- 4H-NbSe$_2$ (P$\bar{6}$m2, No. 187): rev-vdW-DF2 DOS near E$_F$ (about ±0.4 eV) 0.742 states/eV per atom
- β-Sn$_3$N$_4$: LDA (remark: doubtful: the gap is so narrow that the bands may be crossed or inverted) computed VBM–CBM gap 0.13 eV [expt.: Sn3N4 (γ, spinel, Fd-3m): band gap = 1.55 eV]
- diamond-cubic Ge: GGA-PBEsol atomic volume 23.2 Å³ per atom [expt.: volume = 22.63 Å³/atom (298 K, diffraction)]
- MoRu$_2$Al(110) surface (Fm$\bar{3}$m, No. 225), 4.3 Å thick layer: GGA-PBE DOS near E$_F$ (about ±0.2 eV) 0.610 states/eV per atom
- Bi$_2$Te$_3$ (R$\bar{3}$m, No. 166), two-dimensional crystal, N = 3 layers: LDA computed VBM–CBM gap 0.39 eV [expt.: Bi2Te3 (rhombohedral tetradymite, R-3m): band gap = 0.14 eV (film, 10 layers, 300 K, ARPES)]
- Ni$_2$Cu$_2$Al$_3$ (C2/m, No. 12): GGA-PBE lattice parameter a 8.274 Å, b-axis lattice constant 3.650 Å, lattice constant c 5.917 Å, crystal density 6.125 g/cm^3, mean distance to the closest neighbouring atom 2.509 Å, ∠(a, c) of the conventional cell 99.11 °
- TiPdSi$_2$(010) surface (Pmc2$_1$, No. 26), 9.5 Å thick layer: GGA-PBEsol mean distance to the closest neighbouring atom 2.413 Å, separation of the film's two opposite outermost atomic planes 8.805 Å, minimum nearest-neighbour distance 2.343 Å
- Ga$_3$PO$_7$ (R3m, No. 160), N incorporated on the O sublattice (1-fold site), substituted fraction x = 1/21: GGA-PBEsol net spin magnetisation per cell 1 μ_B, maximum site-projected spin moment 0.323 μ_B
- zinc-blende AlP (F-43m), (110) surface, 5.8 Å film: GGA-PBEsol (remark: doubtful: it includes the strain energy of another functional's geometry) surface energy per unit area 1.05 J/m2
- LiAlNi$_4$Se$_8$ (I$\bar{4}$m2, No. 119), neutral Ni-site vacancy, 28 atoms/cell: GGA-PBEsol mean radial shift ⟨Δr⟩ of the defect's first neighbours (negative if inward) 0.006 Å, maximum host-atom displacement 0.654 Å
- TiSnSe$_4$ (P2/m, No. 10): LDA atomic volume 22.7 Å³ per atom
- Mn2NH (R-3m), neutral N vacancy, 28-atom cell, from the pure elements: r²SCAN (remark: doubtful) defect formation energy 0.83 eV
- Cd$_2$AsCl(11$\bar{2}$0) surface (P3m1, No. 156), 4.4 Å thick layer: r2SCAN+D3(BJ) (remark: doubtful: it includes the strain energy of another functional's geometry) surface energy per unit area 0.25 J/m2
- NbSiC$_2$ (P3m1, No. 156): r²SCAN DOS near E$_F$ (about ±0.4 eV) 0.334 states/eV per atom
- 2H-WSSe (P6$_3$mc, No. 186), two-dimensional crystal, N = 2 layers: PBE+D3(BJ) (remark: doubtful) electron affinity χ 4.62 eV
- willemite-II Si$_3$N$_4$ (I$\bar{4}$3d, No. 220), In incorporated on the Si sublattice, substituted fraction x = 1/12: SCAN (remark: doubtful: it includes the strain energy of another functional's geometry) ΔE$_{sub}$ 5.02 eV
- Pb$_6$S$_3$SeTe$_2$ (C2/m, No. 12): PET-MAD-S 1.6 (machine-learned potential) atomic volume 29.9 Å³ per atom
- GeSi3C3Sn (P3m1), neutral C vacancy (next to 1 Si), 32-atom cell: GFN1-xTB (tight binding) DOS near E$_F$ (about ±0.4 eV) 0.245 states/eV per atom
- SbSBr (Pnma, No. 62), Cl incorporated on the Br sublattice, substituted fraction x = 1/8: HSE06@PBE computed largest energy gap near the Fermi level 2.357 eV, computed gap between the highest occupied and lowest unoccupied levels 2.357 eV [expt.: undoped SbSBr (Pnma): optical gap = 2.2 eV (approximate, light absorption)]
- Ni2SiO4 (Fd-3m): GGA-PBEsol maximum phonon frequency at Γ (simulation cell) 795.6 cm^-1
- Mn$_2$PAsS$_6$ (Cm, No. 8), two-dimensional crystal, 1-layer: PBE+D2 net magnetization 0.40 μB per atom
- AlCu (R$\bar{3}$m, No. 166): EAM (force field) atomic volume 13.0 Å³ per atom [expt.: AlCu (C2/m): volume = 14.03 Å³/atom (diffraction)]
- ordered Ga$_{0.5}$Al$_{0.5}$P (R3m, No. 160), neutral Al on the P site (next to 3 Ga and 1 P), relative to the pure elements, supercell of 28 atoms: r²SCAN defect formation energy 2.17 eV
- InGa3Se4 (P3m1), neutral Se vacancy (site 4 of 4), 32-atom cell, from the pure elements: LDA defect formation energy 1.84 eV
- Hf$_2$Ti$_2$C$_3$N (R$\bar{3}$m, No. 166), Mn incorporated on the Ti sublattice, substituted fraction x = 1/8: GGA-PBE lattice parameter a 3.173 Å, lattice constant c 30.60 Å, average bond length at the dopant site (6 nearest neighbors) 2.178 Å, relative variation of the volume per atom -0.909 %
- WAsBr (P6$_3$mc, No. 186), two-dimensional crystal, N = 2 layers: r2SCAN+D3(BJ) energy of cleavage 0.80 J/m2
- SiO$_2$ (Fddd, No. 70), neutral Si-site vacancy, 36 atoms/cell: r2SCAN+D3(BJ) net spin magnetisation per cell 4 μ_B, maximum site-projected spin moment 0.863 μ_B
- ordered Mg$_{0.5}$Zn$_{0.5}$O(11$\bar{2}$0) surface (P3m1, No. 156), 8.2 Å thick layer: PW91 surface energy per unit area 1.27 J/m2
- ordered Sn$_{0.25}$Si$_{0.25}$Ge$_{0.5}$ (R3m, No. 160), neutral Ge-site vacancy (next to 1 Si and 3 Sn), relative to the pure elements, supercell of 28 atoms: PET-OMAD-S (machine-learned potential) defect formation energy 1.09 eV
- Sr$_2$N (R$\bar{3}$m, No. 166): GGA-PBE DOS near E$_F$ (about ±0.2 eV) 0.314 states/eV per atom, mean magnitude of the group velocity on the Fermi surface 4.796 10⁵ m/s
- ordered PdGe$_{0.5}$Si$_{0.5}$(100) surface (Pmn2$_1$, No. 31), 7.0 Å thick layer: r²SCAN work function φ 4.59 eV
- Ti$_5$Ga$_4$ (P6$_3$/mcm, No. 193), neutral Ti-site vacancy (11-fold site), 36 atoms/cell: r²SCAN mean radial shift ⟨Δr⟩ of the defect's first neighbours (negative if inward) -0.097 Å, maximum host-atom displacement 0.452 Å